- Ba3CrF10 (Cmcm, No. 63): r2SCAN max. atomic spin moment m_s 2.060 μ_B
- LiV7O12 (C2/m): r2SCAN max. atomic spin moment m_s 1.890 μ_B
- CoPbGe2O7 (Cmcm, No. 63): PBE+U max. atomic spin moment m_s 3.110 μ_B
- MnZnS2 (Cm, No. 8), +1.5% biaxial strain in the (010) plane, other dimensions held: PW91 max. atomic spin moment m_s 4.360 μ_B
- Sr3CrO5 (I4/mcm): r2SCAN max. atomic spin moment m_s 1.800 μ_B
- Sr3MnVO7 (Amm2, No. 38): PBE+U max. atomic spin moment m_s 3.610 μ_B
- AgPdVF6 (P31c, No. 159): PBE+U max. atomic spin moment m_s 1.870 μ_B
- ilmenite-type manganese metastannate, +3% biaxial strain in the (0001) plane: LDA+U max. atomic spin moment m_s 4.614 μ_B
- RuZrCrN3 (I4mm, No. 107), on the lattice of HfZrCrN3: HSE06 (remark: doubtful: differences from other cells or methods may come from unequal k-meshes, smearings or other settings) max. atomic spin moment m_s 2.463 μ_B
- CdNi2Br6, sheet, +2% uniaxial strain in its plane, at right angles to a shortest lattice vector: PBE+U max. atomic spin moment m_s 1.598 μ_B
- SrLaFe3O7 (Cmm2, No. 35): r2SCAN max. atomic spin moment m_s 3.920 μ_B
- Cd2MnOF4 (Cmcm, No. 63): PBE+U max. atomic spin moment m_s 4.670 μ_B
- cubic perovskite rubidium manganese fluoride: PBE max. atomic spin moment m_s 4.457 μ_B
- CaCeFe2O6 (R32, No. 155): PBE max. atomic spin moment m_s 2.539 μ_B
- α-manganese telluride, -1% biaxial strain in the (0001) plane: PBE max. atomic spin moment m_s 4.113 μ_B, strain energy E_s 1.262 meV per atom, mean in-plane stress (negative in compression) -0.812 GPa, mean magnitude of the group velocity on the Fermi surface 3.104 10⁵ m/s [expt.: unstrained MnTe (NiAs type, P63/mmc): ordered moment 5 μB (for Mn)]
- NbTi3O8 (R-3m, No. 166), at 2.5 GPa: PBEsol max. atomic spin moment m_s 0.275 μ_B
- NiCoIn (P63/mmc), at 12 GPa: PBE (remark: doubtful) max. atomic spin moment m_s 0.408 μ_B
- Nb4W2Co7 (R-3m, No. 166): PBE max. atomic spin moment m_s 0.500 μ_B
- Rb2MnSe2 (Ibam, No. 72), +3.6% shear strain between [010] and [100]: PBE max. atomic spin moment m_s 4.136 μ_B, strain energy E_s 1.002 meV per atom, tangential stress 0.258 GPa
- Li2NiMn3O8 (R-3m, No. 166), +1% biaxial strain in the (0001) plane: LDA+U (remark: not the ground state) max. atomic spin moment m_s 3.102 μ_B [expt.: LiNi0.5Mn1.5O4 (P4332): ordered moment 2.8 μB (for Mn, at 5 K, by neutron diffraction, on a powder)]
- CsNiCl3 (R-3m): WC max. atomic spin moment m_s 1.481 μ_B [expt.: CsNiCl3 (P63/mmc): ordered moment 1.05 μB (for Ni, extrapolated to 0 K)]
- nickel iodide, 2D sheet: PW91+U max. atomic spin moment m_s 1.578 μ_B
- YCr4Ni3O12 (Im-3, No. 204): PBE+U max. atomic spin moment m_s 2.810 μ_B
- Ag2Fe2Si2O7 (Ama2, No. 40): r2SCAN max. atomic spin moment m_s 3.590 μ_B
- Na2CuNiF6 (P4mm, No. 99): r2SCAN max. atomic spin moment m_s 1.760 μ_B
- TaTi2VO8 (Cm, No. 8): PBE0 max. atomic spin moment m_s 1.817 μ_B
- RbNiCl3 (P63/mmc), -1.5% biaxial strain in the (0001) plane: B3LYP max. atomic spin moment m_s 1.633 μ_B [expt.: unstrained RbNiCl3 (P63/mmc): ordered moment 1.3 μB (for Ni, extrapolated to 0 K, neutron diffraction)]
- distorted inverse spinel lithium copper vanadate, -4.5% biaxial strain in the (010) plane, other dimensions held: PBEsol max. atomic spin moment m_s 0.597 μ_B, strain energy E_s 37.80 meV per atom [expt.: unstrained LiCuVO4 (orthorhombically distorted inverse spinel, Imma): ordered moment 0.31 μB (single crystal, for Cu, elastic neutron diffraction)]
- vanadium(III) bromide, 2D sheet: HSE06 max. atomic spin moment m_s 1.909 μ_B
- rutile-type nickel fluoride: PBE+U max. atomic spin moment m_s 1.810 μ_B [expt.: ordered moment 1.96 μB (rutile with small orthorhombic distortion below TN, single crystal, for Ni, 10 K, high-energy nonresonant magnetic x-ray diffraction)]
- Ba4Ni6MoO16 (Fmm2, No. 42): PBE+U max. atomic spin moment m_s 2.040 μ_B
- inverse trirutile Cr2TeO6: PBE (remark: not the ground state) max. atomic spin moment m_s 2.761 μ_B [expt.: ordered moment 2.5 μB (tetragonal, for Cr, neutron diffraction)]